DFT results

Ruddlesden-Popper Sr2TiO4 [I4/mmm], -0.5% uniaxial strain along [001]
functional: PBEsol
a-axis length: 3.881 Å
lattice parameter c: 12.46 Å
density: 5.081 g/cm3
average nearest-neighbor distance ⟨dNN⟩: 2.095 Å
shortest center-to-vertex distance in the Ti coordination polyhedron: 1.941 Å
maximum first-shell bond length around titanium: 1.977 Å
expt.: unstrained Sr2TiO4 (I4/mmm): density = 4.7 g/cm³; unstrained Sr2TiO4 (tetragonal layered perovskite, I4/mmm): a = 3.886, c = 12.592 Å (reference powder diffraction card, X-ray diffraction)

CaCu5-type YCu5 [P6/mmm, No. 191]
functional: PBEsol
a-axis length: 4.963 Å
lattice parameter c: 4.026 Å
density: 7.863 g/cm3
average nearest-neighbor distance ⟨dNN⟩: 2.536 Å
expt.: a = 4.984, c = 4.117 Å (diffraction)

B2 CsBr
functional: PBEsol
a-axis length: 4.247 Å
density: 4.614 g/cm3
average nearest-neighbor distance ⟨dNN⟩: 3.678 Å
shortest center-to-vertex distance in the Br coordination polyhedron: 3.678 Å
maximum first-shell bond length around bromine: 3.678 Å
expt.: a = 4.296 Å (CsCl type), density = 4.43 g/cm³ (CsCl type)

antifluorite Li2Te, +2.4% uniaxial strain along [111]
functional: PBEsol
a-axis length: 6.482 Å
density: 3.453 g/cm3
average nearest-neighbor distance ⟨dNN⟩: 2.795 Å
shortest center-to-vertex distance in the Te coordination polyhedron: 2.795 Å
maximum first-shell bond length around tellurium: 2.841 Å
mean transverse strain ε_trans: -0.426 %
expt.: unstrained Li2Te (fluorite, Fm-3m): a = 6.5 Å (X-ray diffraction), density = 3.39 g/cm³ (X-ray)

rhombohedral RhAl [R-3m, No. 166]
functional: PBEsol
a-axis length: 4.202 Å
lattice parameter c: 5.152 Å
density: 8.214 g/cm3
average nearest-neighbor distance ⟨dNN⟩: 2.573 Å
mean separation ⟨d⟩ between rhodium and its 8 closest neighbors: 2.574 Å
expt.: RhAl (Pm-3m): density = 8.1 g/cm³ (X-ray)

Zn2SSe [P-4m2], +3% biaxial strain in the (001) plane
functional: PBEsol
a-axis length: 4.000 Å
lattice parameter c: 5.285 Å
density: 4.749 g/cm3
average nearest-neighbor distance ⟨dNN⟩: 2.377 Å
shortest center-to-vertex distance in the Zn coordination polyhedron: 2.357 Å
maximum first-shell bond length around zinc: 2.438 Å

t-ZrO2, at 2.5 GPa
functional: PBEsol
a-axis length: 3.573 Å
lattice parameter c: 5.146 Å
density: 6.230 g/cm3
average nearest-neighbor distance ⟨dNN⟩: 2.073 Å
shortest center-to-vertex distance in the O coordination polyhedron: 2.073 Å
maximum first-shell bond length around oxygen: 2.073 Å
expt.: ZrO2 (P42/nmc) at ambient pressure: a = 3.596, c = 5.177 Å (diffraction); ZrO2 (tetragonal, P42/nmc) at ambient pressure: density = 6.1 g/cm³ (high-temperature form)

hexagonal diamond Si, at 2 GPa
functional: PBEsol
a-axis length: 3.800 Å
lattice parameter c: 6.283 Å
density: 2.374 g/cm3
average nearest-neighbor distance ⟨dNN⟩: 2.333 Å
shortest center-to-vertex distance in the Si coordination polyhedron: 2.333 Å
maximum first-shell bond length around silicon: 2.349 Å
expt.: Si (Fd-3m) at ambient pressure: density = 2.33 g/cm³ (bulk); Si (δ, hP4, P63/mmc) at ambient pressure: a = 3.8, c = 6.28 Å (metastable, decompressed from β-Si)

alpha-quartz SiO2 [P3121, No. 152], at 2 GPa
functional: PBEsol
a-axis length: 4.858 Å
lattice parameter c: 5.374 Å
density: 2.725 g/cm3
average nearest-neighbor distance ⟨dNN⟩: 1.619 Å
shortest center-to-vertex distance in the Si coordination polyhedron: 1.619 Å
maximum first-shell bond length around silicon: 1.624 Å
expt.: SiO2 (quartz (low, below 573 C), P3121) at ambient pressure: a = 4.913, c = 5.404 Å; SiO2 (β-quartz (low-temperature form, trigonal), P3121) at ambient pressure: density = 2.65 g/cm³ (293 K)

tetragonal CdZnS2 [P-4m2, No. 115]
functional: PBEsol
a-axis length: 3.933 Å
lattice parameter c: 5.656 Å
density: 4.592 g/cm3
average nearest-neighbor distance ⟨dNN⟩: 2.382 Å

trigonal GaBP2 [P3m1, No. 156], +1% biaxial strain in the (0001) plane
functional: PBEsol
a-axis length: 3.522 Å
lattice parameter c: 5.891 Å
density: 3.739 g/cm3
average nearest-neighbor distance ⟨dNN⟩: 2.082 Å
shortest center-to-vertex distance in the P coordination polyhedron: 1.975 Å
maximum first-shell bond length around phosphorus: 2.335 Å

rock-salt AgCl [Fm-3m, No. 225]
functional: PBEsol
a-axis length: 5.449 Å
density: 5.885 g/cm3
average nearest-neighbor distance ⟨dNN⟩: 2.724 Å
shortest center-to-vertex distance in the Ag coordination polyhedron: 2.724 Å
maximum first-shell bond length around silver: 2.724 Å
expt.: a = 5.55 Å, density = 5.56 g/cm³ (face centered cubic)

L12 Zr3Al, at 8 GPa
functional: PBEsol
a-axis length: 4.235 Å
density: 6.575 g/cm3
average nearest-neighbor distance ⟨dNN⟩: 2.994 Å
shortest center-to-vertex distance in the Zr coordination polyhedron: 2.994 Å
maximum first-shell bond length around zirconium: 2.994 Å
dilatation ΔV/V: -6.412 %
expt.: Zr3Al (L1_2, Pm-3m) at ambient pressure: a = 4.37 Å; Zr3Al (Pm-3m) at ambient pressure: density = 5.971 g/cm³ (X-ray density)

rhombohedral Ba2PCl [R-3m, No. 166]
functional: PBEsol
a-axis length: 4.588 Å
lattice parameter c: 22.33 Å
density: 4.174 g/cm3
average nearest-neighbor distance ⟨dNN⟩: 3.189 Å
expt.: a = 4.631, c = 22.71 Å (diffraction), density = 4.01 g/cm³ (anti-α-NaFeO2 type)

tetragonal ZnIn2Se4 [I-4, No. 82]
functional: PBEsol
a-axis length: 5.678 Å
lattice parameter c: 11.51 Å
density: 5.469 g/cm3
average nearest-neighbor distance ⟨dNN⟩: 2.503 Å
expt.: a = 5.711, c = 11.42 Å (defect chalcopyrite, 298 K), density = 5.44 g/cm³ (defect chalcopyrite)

zinc-blende AlAs, +1.6% biaxial strain in the (111) plane
functional: PBEsol
a-axis length: 5.730 Å
density: 3.600 g/cm3
average nearest-neighbor distance ⟨dNN⟩: 2.464 Å
shortest center-to-vertex distance in the As coordination polyhedron: 2.464 Å
maximum first-shell bond length around arsenic: 2.487 Å
perpendicular strain ε⊥ along the (111) normal: -0.851 %
expt.: unstrained AlAs (F-43m): density = 3.7 g/cm³; unstrained AlAs (zincblende, F-43m): a = 5.661 Å (298 K)

GaBNP [P3m1], +1.2% biaxial strain in the (0001) plane
functional: PBEsol
a-axis length: 3.218 Å
lattice parameter c: 5.338 Å
density: 4.355 g/cm3
average nearest-neighbor distance ⟨dNN⟩: 1.783 Å
shortest center-to-vertex distance in the B coordination polyhedron: 1.577 Å
maximum first-shell bond length around boron: 1.577 Å

trigonal MgGeN2 [P3m1, No. 156], -1.5% biaxial strain in the (0001) plane
functional: PBEsol
a-axis length: 3.161 Å
lattice parameter c: 5.408 Å
density: 4.434 g/cm3
average nearest-neighbor distance ⟨dNN⟩: 1.864 Å
shortest center-to-vertex distance in the Mg coordination polyhedron: 1.973 Å
maximum first-shell bond length around magnesium: 2.146 Å
expt.: unstrained MgGeN2 (Pna21): density = 4.41 g/cm³ (X-ray density, X-ray powder diffraction)

hexagonal Ti [P6/mmm, No. 191], -1% biaxial strain in the (0001) plane
functional: PBEsol
a-axis length: 4.469 Å
lattice parameter c: 2.813 Å
density: 4.901 g/cm3
average nearest-neighbor distance ⟨dNN⟩: 2.658 Å
shortest center-to-vertex distance in the Ti coordination polyhedron: 2.580 Å
maximum first-shell bond length around titanium: 2.939 Å
expt.: unstrained Ti (hexagonal, P63/mmc): density = 4.54 g/cm³; unstrained Ti (ω, hP2, P6/mmm): a = 4.625, c = 2.813 Å (metastable, decompressed)

tetragonal BaO2 [I4/mmm]
functional: PBEsol
a-axis length: 3.773 Å
density: 5.849 g/cm3
average nearest-neighbor distance ⟨dNN⟩: 1.864 Å
expt.: a = 5.351 Å (tetragonal), density = 5.43 g/cm³ (tetragonal)

rhombohedral GeTe, +1% biaxial strain in the (11-20) plane
functional: PBEsol
a-axis length: 4.186 Å
lattice parameter c: 10.57 Å
density: 6.261 g/cm3
average nearest-neighbor distance ⟨dNN⟩: 2.827 Å
shortest center-to-vertex distance in the Ge coordination polyhedron: 2.827 Å
maximum first-shell bond length around germanium: 3.170 Å
expt.: unstrained GeTe (R3m): a = 4.173, c = 10.691 Å (300 K, diffraction), density = 6.2 g/cm³

zinc-blende BN, at 10 GPa
functional: PBEsol
a-axis length: 3.578 Å
density: 3.598 g/cm3
average nearest-neighbor distance ⟨dNN⟩: 1.549 Å
shortest center-to-vertex distance in the B coordination polyhedron: 1.549 Å
maximum first-shell bond length around boron: 1.549 Å
dilatation ΔV/V: -2.441 %
expt.: BN (cubic (fcc), F-43m) at ambient pressure: a = 3.615 Å; BN (cubic, F-43m) at ambient pressure: density = 3.5 g/cm³ (298 K)

rock-salt CsF [Fm-3m]
functional: PBEsol
a-axis length: 5.957 Å
density: 4.773 g/cm3
average nearest-neighbor distance ⟨dNN⟩: 2.979 Å
mean separation ⟨d⟩ between fluorine and its 6 closest neighbors: 2.979 Å
expt.: a = 6.01 Å (cF8), density = 4.627 g/cm³ (NaCl structure)

trigonal BeCdSSe [P3m1, No. 156], -2.25% biaxial strain in the (0001) plane
functional: PBEsol
a-axis length: 3.712 Å
lattice parameter c: 6.658 Å
density: 4.859 g/cm3
average nearest-neighbor distance ⟨dNN⟩: 2.270 Å
shortest center-to-vertex distance in the Se coordination polyhedron: 2.191 Å
maximum first-shell bond length around selenium: 2.191 Å

CsCl-type ZrZn
functional: PBEsol
a-axis length: 3.294 Å
density: 7.274 g/cm3
average nearest-neighbor distance ⟨dNN⟩: 2.853 Å
expt.: a = 3.336 Å (diffraction)

TaNbC2 [P-6m2]
functional: PBEsol
a-axis length: 3.026 Å
lattice parameter c: 5.716 Å
density: 10.91 g/cm3
average nearest-neighbor distance ⟨dNN⟩: 2.255 Å

orthorhombic MoPt [Pmma, No. 51]
functional: PBEsol
a-axis length: 4.455 Å
cell parameter along the b axis: 2.718 Å
lattice parameter c: 4.913 Å
density: 16.25 g/cm3
average nearest-neighbor distance ⟨dNN⟩: 2.718 Å
expt.: a = 4.475, b = 2.729, c = 4.914 Å (on the paper's own axes); MoPt (phase not stated): density = 15.7 g/cm³ (approximate)

Nb2AlC MAX phase
functional: PBEsol
a-axis length: 3.091 Å
lattice parameter c: 13.84 Å
density: 6.518 g/cm3
average nearest-neighbor distance ⟨dNN⟩: 2.340 Å
expt.: a = 3.107, c = 13.888 Å (polycrystal, aluminium-poor samples), density = 6.44 g/cm³ (ceramic)

tetragonal PtS [P42/mmc, No. 131]
functional: PBEsol
a-axis length: 3.473 Å
lattice parameter c: 6.069 Å
density: 10.30 g/cm3
average nearest-neighbor distance ⟨dNN⟩: 2.306 Å
expt.: a = 3.477 Å (tetragonal), density = 10.1 g/cm³

tetragonal SrPd2Si2 [I4/mmm, No. 139]
functional: PBEsol
a-axis length: 4.267 Å
lattice parameter c: 9.952 Å
density: 6.536 g/cm3
average nearest-neighbor distance ⟨dNN⟩: 2.624 Å
expt.: a = 4.31 Å

zinc-blende InP [F-43m, No. 216], +1% biaxial strain in the (111) plane
functional: PBEsol
a-axis length: 5.907 Å
density: 4.700 g/cm3
average nearest-neighbor distance ⟨dNN⟩: 2.548 Å
shortest center-to-vertex distance in the P coordination polyhedron: 2.548 Å
maximum first-shell bond length around phosphorus: 2.561 Å
perpendicular strain ε⊥ along the (111) normal: -0.595 %
expt.: unstrained InP (F-43m): density = 4.787 g/cm³ (300 K); unstrained InP (zincblende, F-43m): a = 5.866 Å (80 K)

half-Heusler ScPdSb [F-43m, No. 216]
functional: PBEsol
a-axis length: 6.294 Å
density: 7.276 g/cm3
average nearest-neighbor distance ⟨dNN⟩: 2.725 Å
shortest center-to-vertex distance in the Sc coordination polyhedron: 2.725 Å
maximum first-shell bond length around scandium: 2.725 Å